{"compound": "orthorhombic ordered Cd0.5Hg0.5Te", "space_group": "#26", "system": "(110)-oriented surface, 11.9 Å slab", "method": "DFT (r2SCAN)", "EA [eV]": 4.22}
{"compound": "Cd2PI", "space_group": "R3m", "system": "(11-20) surface, 4.3 Å film", "method": "PBE+D3", "EA [eV]": 3.21}
{"compound": "Li2ZrF6", "space_group": "P-31m", "system": "(10-10) surface, 4.3 Å film", "method": "DFT (LDA)", "EA [eV]": 2.06}
{"compound": "ordered ZrSTe0.75Se0.25", "system": "sheet", "method": "hybrid DFT (HSE06)", "EA [eV]": 4.73}
{"compound": "orthorhombic Si3GeSn2", "space_group": "#44", "system": "(100)-oriented surface, H-passivated thin film, t = 8.2 Å", "method": "hybrid DFT (HSE06)", "EA [eV]": 3.31}
{"compound": "α-Sn", "space_group": "Fd-3m", "system": "(111) surface, 11.3 Å film, hydrogen-capped", "method": "DFT-PBEsol", "EA [eV]": 4.45}
{"compound": "rhombohedral Sb2Se2Te", "space_group": "#166", "system": "sheet, 1 ML", "method": "PBE0@PBE", "EA [eV]": 4.12}
{"compound": "tetradymite (Bi2Te2S)", "space_group": "#166", "system": "sheet, 1 ML", "method": "optB88-vdW", "EA [eV]": 4.73}
{"compound": "trigonal TlAlPAs", "space_group": "#156", "system": "(11-20)-oriented surface, 10.3 Å slab", "method": "DFT-PBEsol", "EA [eV]": 4.35}
{"compound": "tetragonal BaSnF4", "space_group": "#129", "system": "sheet, 1 ML", "method": "PBE0@PBE", "EA [eV]": 0.88}
{"compound": "tetragonal LiGaS2", "space_group": "#122", "system": "(110)-oriented surface, 8.0 Å slab", "method": "HSE06@PBE", "EA [eV]": 3.28}
{"compound": "2H-WS2", "system": "sheet, 5-layer stack", "experimental value": "WS2 (R3m): electron affinity 3.62 eV (film, 1 layer, inverse photoemission with UPS)", "method": "DFT (r2SCAN)", "EA [eV]": 4.05}
{"compound": "orthorhombic CsPbBr3", "space_group": "Pnma", "system": "(010) surface, 9.3 Å film", "method": "PW91", "EA [eV]": 2.77}
{"compound": "TlInS2-II", "space_group": "R-3m", "system": "(11-20) surface, 5.8 Å film", "method": "hybrid DFT (HSE06)", "EA [eV]": 3.60}
{"compound": "trigonal ordered Ga0.5Al0.5As", "space_group": "#156", "system": "(11-20)-oriented surface, 6.0 Å slab", "method": "DFT-PBE", "EA [eV]": 4.52}
{"compound": "trigonal ordered In0.5Ga0.5P0.5As0.5", "space_group": "#156", "system": "(11-20)-oriented surface, 6.2 Å slab", "method": "HSE06@PBE", "EA [eV]": 4.12}
{"compound": "trigonal CaZn2AsSb", "space_group": "#156", "system": "(11-20)-oriented surface, 6.4 Å slab", "method": "DFT-PBEsol", "EA [eV]": 3.55}
{"compound": "zinc-blende GaAs", "space_group": "#216", "system": "(110)-oriented surface, 6.0 Å slab", "experimental value": "electron affinity 4.07 eV (single crystal, (110) face, photoelectric threshold minus gap)", "method": "DFT (r2SCAN)", "EA [eV]": 4.78}
{"compound": "trigonal MnHgSSe", "space_group": "#156", "system": "(11-20)-oriented surface, 8.3 Å slab", "method": "DFT-PBE", "EA [eV]": 4.60}
{"compound": "monoclinic ordered HfS1.5Se0.5", "space_group": "#8", "system": "sheet, 2-layer stack", "method": "hybrid DFT (HSE06)", "EA [eV]": 4.94}
{"compound": "rhombohedral ordered Mg0.5Hg0.5Te", "space_group": "#160", "system": "(11-20)-oriented surface, 9.2 Å slab", "method": "rVV10", "EA [eV]": 4.20}
{"compound": "hexagonal InScSe3", "space_group": "#194", "system": "(11-20)-oriented surface, 6.5 Å slab", "method": "DFT-PBEsol", "EA [eV]": 4.44}
{"compound": "rhombohedral NaCrSe2", "space_group": "#166", "system": "(11-20)-oriented surface, 7.6 Å slab", "method": "DFT (r2SCAN)", "EA [eV]": 4.21}
{"compound": "Bi3SbSe2Te4", "space_group": "Cm", "system": "(010) surface, 4.3 Å film", "method": "DFT-PBEsol", "EA [eV]": 3.56}